DFT results

Task: estimate the r2SCAN meta-GGA result for AlMn<sub>8</sub>Zr<sub>3</sub> (Cm).
Answer: volume per atom 16.0 Å³ per atom

Q: What does r2SCAN meta-GGA give for CaRh3Si2 (P6/mmm)?
A: The volume per atom is 16.1 Å³ per atom.

In experiments on Re3NiLa5O16 (P-1), the volume is 12.87 Å³/atom (diffraction).
Q: What does r2SCAN+U give for Re<sub>3</sub>NiLa<sub>5</sub>O<sub>16</sub> (P-1)?
A: The volume per atom is 12.9 Å³ per atom.

Task: estimate the r2SCAN meta-GGA result for Zn<sub>5</sub>TaZr<sub>6</sub> (Immm).
Answer: volume per atom 18.8 Å³ per atom

Task: estimate the r2SCAN meta-GGA result for InPd<sub>2</sub>Si (P2<sub>1</sub>/c).
Answer: volume per atom 16.8 Å³ per atom

Task: estimate the r2SCAN meta-GGA result for AlCuCa (P-62m).
Answer: volume per atom 19.8 Å³ per atom

Q: What does r2SCAN meta-GGA give for AuNiMn (Cmcm)?
A: The volume per atom is 14.1 Å³ per atom.

Q: What does r2SCAN meta-GGA give for WV<sub>3</sub> (Fm-3m)?
A: The volume per atom is 14.0 Å³ per atom.

Q: What does r2SCAN meta-GGA give for PaK<sub>3</sub>O<sub>4</sub> (P2/c)?
A: The volume per atom is 18.3 Å³ per atom.

Q: What does r2SCAN+U give for CoCdTeO<sub>6</sub> (P-31c)?
A: The volume per atom is 11.7 Å³ per atom.

Q: What does r2SCAN meta-GGA give for LaNi2GaP (P4/nmm)?
A: The volume per atom is 16.1 Å³ per atom.

Q: What does r2SCAN meta-GGA give for SnInIrBa (R3m)?
A: The volume per atom is 28.4 Å³ per atom.

Q: What does r2SCAN+rVV10 give for Hg<sub>2</sub>BrF (Cm)?
A: The volume per atom is 26.0 Å³ per atom.

When C12H16N2O12 (P-1) is measured, the volume is 9.24 Å³/atom (293 K, diffraction).
Task: estimate the r2SCAN+rVV10 result for C12H16N2O12 (P-1).
Answer: volume per atom 8.6 Å³ per atom

Task: estimate the r2SCAN+rVV10 result for NbSe<sub>2</sub>IBr (P-1).
Answer: volume per atom 28.0 Å³ per atom

Q: What does r2SCAN meta-GGA give for AgTi4(PO4)6 (P-1)?
A: The volume per atom is 12.8 Å³ per atom.